First-principles data

According to BLYP, IrNbBa2O6 (space group #225) has a V/N of 14.3 A^3/atom.
At the r2SCAN level, Si3C4 (space group #12) shows a V/N of 10.0 A^3/atom.
At the PBEsol level, MgCdHgSe3 (space group C2221) shows a V/N of 27.8 A^3/atom.
At the PET-OMat-S (machine-learned potential) level, orthorhombic BaSi2 (under an applied pressure of 2 GPa) shows a V/N of 27.9 A^3/atom. In experiments on BaSi2 (Pnma) at ambient pressure, the volume is 29.03 Å³/atom (diffraction).
At the r2SCAN+D3(BJ) level, C8H7Cl4N2O2 (space group P21/m) (at 4.5 GPa) shows a V/N of 10.0 A^3/atom. In the lab, C8H7Cl4N2O2 (P21/m) at ambient pressure shows a volume of 11.99 Å³/atom (100 K, diffraction).
According to PBEsol, ZnCa2Si (space group #225) has a V/N of 22.7 A^3/atom.
According to r2SCAN, In4NAs3 (space group #156) has a V/N of 25.0 A^3/atom.
At the PET-OMAD-S (machine-learned potential) level, Nb3Ir (space group Pm-3n) shows a V/N of 16.7 A^3/atom. In experiments on it, the volume is 16.92 Å³/atom (diffraction).
At the optPBE-vdW level, AlPtV (space group #194) (FM) shows a V/N of 14.7 A^3/atom.
According to PBEsol, Ga5AlCu2La2 (space group #38) (+1.2% [001] uniaxial strain) has a V/N of 18.7 A^3/atom.
According to SevenNet-0 (machine-learned potential), RuCoAg2Al6 (space group P3m1) has a V/N of 16.1 A^3/atom.
According to r2SCAN, 9R-RuBaO3 (-0.75% [1-100] uniaxial strain) has a V/N of 13.7 A^3/atom. When unstrained RuBaO3 (R-3m) is measured, the volume is 13.78 Å³/atom (diffraction).
According to PBEsol, SnCdAg2TeS2Se (space group #8) (-1.2% [010] uniaxial strain) has a V/N of 26.5 A^3/atom.
At the SOGGA11 level, SnGe2SSe2 (space group Imm2) (remark: doubtful: it relaxed to a cell whose proportions differ from the given one's by over 8%) shows a V/N of 21.6 A^3/atom.
According to OFR2, AlB2-type CrB2 (remark: doubtful) has a V/N of 7.7 A^3/atom. Experiment gives CrB2 (P6/mmm) a volume of 7.82 Å³/atom (diffraction).
At the LDA level, InSbS2 (space group C2/m) shows a V/N of 25.6 A^3/atom.